{"compound": "TaFeGe", "space_group": "P-62m", "method": "r2SCAN meta-GGA", "log moment slope with log volume": 1.62, "hydrostatic bulk modulus [GPa]": 190}
{"compound": "Sc8InAl2", "space_group": "Immm", "method": "r2SCAN meta-GGA", "log moment slope with log volume": 0.34, "hydrostatic bulk modulus [GPa]": 65.1}
{"compound": "Ta6VRu5", "space_group": "Cmmm", "method": "r2SCAN meta-GGA", "log moment slope with log volume": 16.8, "hydrostatic bulk modulus [GPa]": 259}
{"compound": "ZrFe6Ge6", "space_group": "P6/mmm", "method": "r2SCAN meta-GGA", "log moment slope with log volume": 0.81, "hydrostatic bulk modulus [GPa]": 143}
{"compound": "CaFeB4", "space_group": "Pbam", "method": "r2SCAN meta-GGA", "log moment slope with log volume": 2.44, "hydrostatic bulk modulus [GPa]": 180}
{"compound": "orthorhombic CoTe2", "method": "r2SCAN meta-GGA", "log moment slope with log volume": 1.34, "hydrostatic bulk modulus [GPa]": 74.5}
{"compound": "Sr2ZrRuO6", "space_group": "Fm-3m", "method": "r2SCAN meta-GGA", "log moment slope with log volume": 0.11, "hydrostatic bulk modulus [GPa]": 181}
{"compound": "Ti6CoIn2", "space_group": "P-62m", "method": "r2SCAN meta-GGA", "log moment slope with log volume": 3.20, "hydrostatic bulk modulus [GPa]": 108}
{"compound": "alpha-CeAl3", "space_group": "P6_3/mmc", "measured": "bulk modulus 41 GPa (high-pressure equation of state)", "method": "r2SCAN meta-GGA", "log moment slope with log volume": 1.36, "hydrostatic bulk modulus [GPa]": 58.4}
{"compound": "Ca3Mn2V3O12", "space_group": "Ia-3d", "method": "r2SCAN+U", "log moment slope with log volume": 0.00, "hydrostatic bulk modulus [GPa]": 115}
{"compound": "Ta2FeAl3", "space_group": "P6_3/mmc", "method": "r2SCAN meta-GGA", "log moment slope with log volume": 1.38, "hydrostatic bulk modulus [GPa]": 172}
{"compound": "CaFeRuB2", "space_group": "I-4m2", "method": "r2SCAN meta-GGA", "log moment slope with log volume": 0.02, "hydrostatic bulk modulus [GPa]": 82.0}
{"compound": "Rh2CrSi", "space_group": "I4/mmm", "method": "r2SCAN meta-GGA", "log moment slope with log volume": 1.01, "hydrostatic bulk modulus [GPa]": 232}
{"compound": "Ta2Co12P7", "space_group": "P-6", "method": "r2SCAN meta-GGA", "log moment slope with log volume": 0.67, "hydrostatic bulk modulus [GPa]": 247}
{"compound": "HfCoGe2", "space_group": "P4/nmm", "method": "r2SCAN meta-GGA", "log moment slope with log volume": 3.45, "hydrostatic bulk modulus [GPa]": 129}
{"compound": "LaMn2B2", "space_group": "I4/mmm", "method": "r2SCAN meta-GGA", "log moment slope with log volume": 0.73, "hydrostatic bulk modulus [GPa]": 114}